- In2Ga3Sb5 (Imm2), (100) surface, 6.7 Å film: WC electron affinity 4.35 eV
- CsSc3Au2Te6 (1 1 0) (C2/m), 12.0 Å film: DFT-LDA electron affinity 4.45 eV
- KIF4 (Fmmm): r2SCAN meta-GGA unit-cell edge length a 8.920 Å, lattice constant b 8.921 Å
- Zr2GeSi3N8 (R-3m): revPBE ΔEf -0.61 eV atom⁻¹
- arsenopyrite (FeAsS), (1 0 0) surface plane, 10.4 Å film: GGA-PBE (remark: doubtful) electron affinity 4.72 eV
- Cd2Zn2TeSe3 (R3m): GGA-PBEsol atomic volume 26.7 Å³ per atom
- 3R-MoTe2: DFT-LDA calculated bandgap energy 0.68 eV [experimental value: MoTe2 (P63/mmc): band gap 0.94 eV (room-temperature photoluminescence)]
- AsSbSTe2 (C2/m): DFT-LDA ΔEf -0.14 eV atom⁻¹
- In4GaP2As3 (1 0 0) (Imm2), 8.5 Å film: PBE+D3 (remark: doubtful: it includes the strain energy of another functional's geometry) surface energy 0.67 J m⁻²
- TaTi3Si4 (Pmmm), point defect V_Ti^{0} (site 1 of 3), 32-atom cell: GGA-PBE D(E) averaged from about 0.4 eV below to about 0.4 eV above EF 0.613 states/eV per atom
- LaGeSi (I-4m2): GGA-PBE bulk modulus B 68 GPa
- Pb3SnO4 (Pm), freestanding sheet, 1 layer: HSE06 hybrid DFT (remark: doubtful) E_vac − E_VBM 5.56 eV
- NbN, (10-10) film, about 10 Å thick, with Mo for the outermost Nb: HSE06 hybrid DFT largest on-site spin moment 1.176 μB
- ordered WS1.5Te0.5 (P3m1), point defect Te_W^{0} (next to 6 S), 24-atom cell: rev-vdW-DF2 average displacement of first-nearest-neighbor atoms away from the defect site 0.139 Å, maximum change in position of a host atom 0.148 Å
- monoclinic Ag2CO3 (0 0 1), 4.9 Å film: r2SCAN meta-GGA E_vac − E_VBM 5.91 eV
- InGaS3 (Cm): GGA-PBE CBM effective mass 0.22 m_0
- α2-Ti3Al, point defect Hf_Ti, 1 in 18: GGA-PBEsol unit-cell edge length a 5.713 Å, lattice constant c 4.626 Å, average bond length at the dopant site (12 nearest neighbors) 2.880 Å, ΔV_atom/V_atom 1.322 %
- NiCu2 (Immm): GGA-PBE Fermi velocity averaged over the Fermi surface 4.807 10⁵ m/s
- K2S (Fm-3m), point defect Li_i^{0}, 24-atom cell, K-rich: WC (remark: doubtful: it includes the strain energy of another functional's geometry) defect formation enthalpy ΔHf 1.37 eV
- Ti2CSn MAX phase, point defect V_Sn^{0}, 32-atom cell, from the pure elements: SevenNet-l3i5 (machine-learned potential) defect formation enthalpy ΔHf 1.60 eV
- CeHfO4 (P4/mmm): HSEsol calculated bandgap energy 3.63 eV
- NaGa4, thin (100)-oriented layer, about 8 Å thick, with In for the outermost Ga: r2SCAN meta-GGA calculated bandgap energy 0.00 eV
- Sb2Se2Te (R-3m), sheet, 1 layer: PBE+D3 reciprocal of the direction-averaged inverse hole effective mass 0.664 m_0
- HfTiSi2 (Pmc21), (010) surface, 5.1 Å film: GGA-PBE mean NN distance 2.517 Å, separation of the film's two opposite outermost atomic planes 4.284 Å, smallest interatomic separation 2.393 Å